Simulation summary

Calculations on Ti2CdI4 (C2/m) (-0.8% biaxial strain in the (001) plane) with DFT-r2SCAN yield a V/N of 35.1 Å³ per atom. With DFT (LDA), we obtain for epsilon carbide (CFe3) (under biaxial strain of -2.25% in the (0001) plane, other dimensions fixed) an electronic density of states near the Fermi level (within about 0.2 eV) of 0.852 states/eV per atom, a spin polarization P close to the Fermi level of -27.91 % and a maximum atom-resolved spin moment of 1.592 μB. With EAM (force field), we obtain for B2 AlPd (+1% [111] uniaxial strain, lateral dimensions fixed) an energy difference ΔE with respect to the unstrained lattice of 0.689 meV per atom and an axial stress under uniaxial loading (tensile positive) of 1.371 GPa. With r2SCAN0, we obtain for C2F6Se (P21/m) (at 4.5 GPa) a theoretical minimum direct band gap of 5.385 eV. With DFT-PBEsol, we obtain for MnPdP (P4/nmm) a heat of formation of -0.30 eV per atom. With WC, we obtain for InAlS3 (indium aluminum sulfide) (R3c, no. 161) ((0001) biaxial strain, ε = +1%) a theoretical minimum direct band gap of 1.609 eV. Calculations on the Pd-Sn compound Pd3Sn (Fm-3m, no. 225) with DFT-PBEsol yield a V/N of 15.8 Å³ per atom. Experiment gives Pd3Sn (Pm-3m) a volume of 15.61 Å³/atom (diffraction). Calculations on As3Ga6InN4 (R3m, no. 160) (under biaxial strain of +1% in the (0001) plane, other dimensions fixed) with DFT-HSE06 yield a theoretical bandgap of 0.00 eV.